{"compound": "TiMo3N4", "space_group": "P-3m1", "method": "HSE12s", "average volume per atom [A^3/atom]": 10}
{"compound": "ZrSn2S3Se3", "space_group": "P3m1", "method": "HSE06+D3(BJ)", "average volume per atom [A^3/atom]": 23}
{"compound": "ordered Sr1.75Ca0.25P", "space_group": "R3m", "method": "r2SCAN+D3(BJ)", "average volume per atom [A^3/atom]": 41}
{"compound": "SrMgAu2Si2", "space_group": "P-3m1", "method": "HSEsol+SOC", "average volume per atom [A^3/atom]": 20}
{"compound": "TaNiP", "space_group": "P-6m2", "method": "PET-OMat-S (machine-learned potential)", "average volume per atom [A^3/atom]": 14}
{"compound": "InCu5Sn2", "space_group": "Amm2", "method": "r²SCAN", "average volume per atom [A^3/atom]": 16}
{"compound": "HgS", "space_group": "P42/mnm", "method": "r²SCAN", "average volume per atom [A^3/atom]": 27, "observed": "HgS (F-43m): volume 25.05 Å³/atom (diffraction)"}
{"compound": "NaAu3ZrSe4", "space_group": "P-43m", "method": "GGA-PBEsol", "average volume per atom [A^3/atom]": 26}
{"compound": "ZnCd3Al4As4O4", "space_group": "P1", "method": "r²SCAN", "average volume per atom [A^3/atom]": 18}
{"compound": "Mg3Y6Cu2Ni", "space_group": "Cmmm", "system": "-0.5% biaxial strain in the (010) plane", "method": "r²SCAN", "average volume per atom [A^3/atom]": 24}
{"compound": "Ir2PtNi", "space_group": "I-4m2", "method": "vdW-DF-cx", "average volume per atom [A^3/atom]": 14}
{"compound": "AgTaPt2", "space_group": "Pmm2", "method": "PET-OMAD-S (machine-learned potential)", "average volume per atom [A^3/atom]": 16}